| Formula | Space group | Case | experiment | Method | Remark | Result |
|---|---|---|---|---|---|---|
| Nb | Im-3m | - | resistivity = 13 μΩ cm (bcc, 293 K) | r2SCAN | doubtful | electron-phonon resistivity at 300 K 19.3 uOhm cm |
| B2 AuMg | Pm-3m, #221 | - | - | PBEsol | - | formation enthalpy -0.60 eV atom⁻¹ |
| rock-salt PbTe | Fm-3m | +1.5% biaxial strain in the (001) plane | unstrained PbTe (Fm-3m): highest zone-centre phonon = 31.69 cm⁻¹ (300 K, zone-centre TO phonon) | PBEsol | without LO-TO splitting | top zone-centre optical mode 46 cm⁻¹ |
| chernovite-(Y) (YAsO4) | - | - | - | PET-OMAD-S (machine-learned potential) | - | arithmetic mean of the Voigt and Reuss shear moduli 56.67 GPa; VRH Young's modulus 148.8 GPa; elastic stiffness constant C11 232.2 GPa; elastic stiffness constant C12 44.13 GPa; elastic stiffness constant C13 90.83 GPa; elastic stiffness constant C33 307.7 GPa |